Compound; Symmetry; Case; Functional; Remark; Result; experimental value
In2Ga3AlP6; P3m1; -; DFT-PBEsol; -; electron effective mass 0.10 m_0; -
tetragonal Ba1 Nb3 O9 Sr2; #123; +2.4% equibiaxial strain in (110), other strain components zero; DFT-PBEsol; doubtful; E(ε) − E(0) 18.49 meV/atom; -
monoclinic Al1 B1 In2 N4; #8; -; PET-OMat-S (machine-learned potential); -; volume per atom 11.8 A^3/atom; -
15R-silicon carbide; -; biaxial ε_∥ = -1.5%, (0001) plane; GFN1-xTB (tight binding); -; volume per atom 11.0 A^3/atom; unstrained SiC (P3m1): volume 10.34 Å³/atom (diffraction)
monoclinic Co1 Fe2 Ni1; #10; biaxial ε_∥ = -2.4%, (100) plane; DFT-PBE; -; "lattice constant a 2.483 Å; b 3.889 Å; unit-cell parameter c 4.628 Å; density ρ 8.632 g/cc; mean NN distance 2.388 Å; distance from cobalt to the closest atom in its first coordination shell 2.381 Å"; -
Cu2SnGeO6; R3; -; DFT-PBEsol; -; "elastic stiffness coefficient c44 52.60 GPa; maximum local spin moment 0.653 Bohr magnetons"; -
monoclinic Cu1 In1 O8 W2; #15; biaxial ε_∥ = +0.5%, (001) plane; DFT-PBEsol; -; "maximum distance from Cu to its first-shell neighbors 2.361 Å; strain perpendicular to the (001) plane -0.406 %"; -
vacancy-ordered double perovskite cesium hafnium chloride; -; fixed Cs2GeCl6 cell; DFT-r2SCAN; -; calculated minimum direct band gap 4.685 eV; unstrained Cs2HfCl6 (Fm-3m): optical gap 5.6 eV (powder, photoluminescence excitation maximum of the intrinsic 375 nm emission)
beta-tridymite silica; #194; [11-20] axis strained uniaxially by +2.4%; DFT (LDA); doubtful; harmonic mean of the directional hole effective masses 1.532 m_0; -
Li6PBi; P-6m2; -1.5% biaxial strain in the (0001) plane; DFT-PBEsol; -; "E(ε) − E(0) 2.595 meV/atom; average in-plane stress (σ_xx + σ_yy)/2 (tensile > 0) -1.628 GPa"; -
rhombohedral As1 I1 Mo1; #160; [1-100] axis strained uniaxially by +1%; DFT (LDA); -; "DOS within ~0.2 eV of E_F 0.248 states/eV per atom; average Fermi velocity 3.510 10⁵ m/s; E(ε) − E(0) 1.001 meV/atom; uniaxial tensile stress (negative in compression) 1.351 GPa"; -
Zr2As3Se; P4mm; -; DFT-PBEsol; -; DOS within ~0.2 eV of E_F 0.217 states/eV per atom; -
hexagonal Al1 As1 B1 N1; #187; -; r2SCAN+rVV10; -; calculated E_gap 0.00 eV; -
monoclinic In5 N6 Sc1; #8; -; DFT-PBE; -; ⟨d⟩ from the Sc site to its 4 NNs 2.122 Å; -
monoclinic Al1 Ga1 Lu2 O6; #8; -; DFT-PBEsol; -; volume per atom 12.0 A^3/atom; -
PtPdNi2Si4; Pm; -; DFT (LDA); -; DOS within ~0.2 eV of E_F 0.257 states/eV per atom; -
monoclinic Hf1 Mo1 O5; #5; at 2 GPa; DFT-PBEsol; -; volume per atom 11.9 A^3/atom; -
hexagonal Mg1 Sc7; #187; biaxial ε_∥ = -2.4%, (0001) plane; PET-OMat-S (machine-learned potential); -; "E(ε) − E(0) 8.933 meV/atom; average in-plane stress (σ_xx + σ_yy)/2 (tensile > 0) -2.522 GPa"; -
cubic Al1 As1 V6; #200; -; DFT-PBE; -; heat of formation -0.30 eV per atom; -
orthorhombic niobium(V) oxide; #55; -; PBE+D3(BJ); -; volume per atom 16.7 A^3/atom; Nb2O5 (C2/c): volume 11.91 Å³/atom (diffraction)
TlAlPAs; Cc; -; PET-OMat-S (machine-learned potential); -; heat of formation -0.19 eV per atom; -
rhombohedral Al3 Ga1 O6; #146; biaxial ε_∥ = +2.4%, (0001) plane; mBJ; -; calculated minimum direct band gap 5.833 eV; Al3 Ga1 O6 (alloy, R-3c): band gap 7.88 eV (film, XPS energy-loss onset)
monoclinic Al8 Cu3 Ni1; #5; -; optB88-vdW; doubtful: it includes the strain energy of another functional's geometry; heat of formation -0.26 eV per atom; -
orthorhombic Al4 Mo1 Nb1; #22; -; SevenNet-l3i5 (machine-learned potential); -; volume per atom 15.8 A^3/atom; -
trigonal indium phosphate; #152; applied [1-100]–[11-20] shear of +3%; SevenNet-l3i5 (machine-learned potential); -; "E(ε) − E(0) 0.395 meV/atom; shear stress σ_s 0.282 GPa"; -
BiF3; P63/mmc; -; DFT-PBEsol; -; heat of formation -2.38 eV per atom; BiF3 (phase not stated): formation enthalpy -910.8 kJ/mol (298 K)
HfTi2N3; P-3m1; -; DFT-PBE; -; ρ × λ parallel to the c axis 9.092 10⁻¹⁶ Ω m²; -
AuCuSn2; P-6m2; +0.8% biaxial strain in the (0001) plane; MACE-MPA-0 (machine-learned potential); -; "E(ε) − E(0) 0.981 meV/atom; average in-plane stress (σ_xx + σ_yy)/2 (tensile > 0) 0.903 GPa"; -
hexagonal S1 Se1 Ti1; #187; fixed MoSSe cell; PBE+D3(BJ); -; DOS within ~0.2 eV of E_F 0.406 states/eV per atom; -
tetragonal Ge1 Hf2 O8 Ti1; #115; -; DFT-PBE; -; volume per atom 10.8 A^3/atom; -
trigonal Au2 Cu1 Sn3; #164; [1-100] axis strained uniaxially by -1%; DFT-PBEsol; -; volume per atom 21.0 A^3/atom; -
Na2VFeO4; C2; -; PBE+U; -; net magnetic moment μ 0.88 μ_B/atom; -